AgTaCl₆ (R-3), P = 0.5 GPa
functional: r2SCAN
remark: without LO-TO splitting
top optical phonon: 380 cm⁻¹

In5P3As2 (Cm), at 2 GPa
functional: r2SCAN
theoretical band gap: 0.77 eV
measured: In5P3As2 (alloy, F-43m): band gap 0.93 eV (film, 4 K, photoluminescence)